First-principles data

face-centered cubic palladium by DFT (PBE) => total magnetic moment per atom 0.00 μB per atom
marcasite-type FeSe2 (space group Pnnm) by RPBE => total magnetic moment per atom 0.00 μB per atom
spinel iron thiochromite by vdW-DF-cx => total magnetic moment per atom 0.29 μB per atom; vs experiment: saturation moment per atom = 0.214 μB (spinel)
full-Heusler Ni<sub>2</sub>MnSn by DFT (PBE) => total magnetic moment per atom 1.02 μB per atom; vs experiment: saturation moment per atom = 1.012 μB (saturation magnetisation)